K2ZnVO4 in Cmc21
functional: PBE+U
net magnetic moment μ: 0.12 Bohr magnetons per atom

HfZr3O8 in P2
functional: DFT (PBE)
electron effective mass: 1.43 m_0

Fe5Co2Ni3 in P2/m, +2% uniaxial strain parallel to [010]
functional: PET-OMat-S (machine-learned potential)
strain-induced change in total energy: 1.385 meV/atom
axial stress under uniaxial loading (tensile positive): 1.694 GPa

MgZn5Te6 in Pmm2
functional: DFT (PBEsol)
electron effective mass: 0.10 m_0

NaCl-type LuN
functional: MS2
volume per atom: 13.1 Å^3/atom
expt.: volume = 13.53 Å³/atom (diffraction)

Al4P3As in Cm, -2.4% uniaxial strain parallel to [010]
functional: r2SCAN meta-GGA
hole effective mass m_h* harmonically averaged over directions: 0.341 m_0
strain-induced change in total energy: 5.256 meV/atom
axial stress under uniaxial loading (tensile positive): -3.356 GPa

YSc2N3 in P-3m1, biaxially strained by -0.8% in the (0001) plane
functional: DFT (PBE)
calculated VBM–CBM gap: 0.00 eV

CuGaSe2 in P4/mmm, -1.5% uniaxial strain parallel to [001]
functional: DFT (PBEsol)
length of lattice vector a: 3.716 Å
c-axis lattice parameter: 5.088 Å
density ρ: 6.884 g/cm3
average nearest-neighbor distance: 2.544 Å
shortest bond length from Cu to its first coordination sphere: 2.544 Å
longest Cu bond length in the first coordination shell: 2.627 Å
expt.: unstrained CuGaSe2 (chalcopyrite, I-42d): density = 5.56 g/cm³

ZnTe in P63/mmc
functional: r2SCAN meta-GGA
near-Fermi-level density of states (DOS, window half-width ≈ 0.2 eV): 0.237 states/eV per atom
mean Fermi velocity ⟨v_F⟩: 4.971 10⁵ m/s

Be4TeO7 in F-43m, under biaxial strain of -1.5% in the (111) plane, other dimensions fixed
functional: DFT (PBEsol)
electron effective mass: 0.32 m_0

InGaTe2 in P4/ncc
functional: SCAN
remark: doubtful: it includes the strain energy of another functional's geometry
total energy with respect to the P3m1 structure: 76.33 meV/atom

HfSiO4 in F-43m, biaxially strained by -1.6% in the (001) plane
functional: DFT (PBE)
volume per atom: 23.2 Å^3/atom
expt.: unstrained HfSiO4 (I41/amd): volume = 10.73 Å³/atom (diffraction)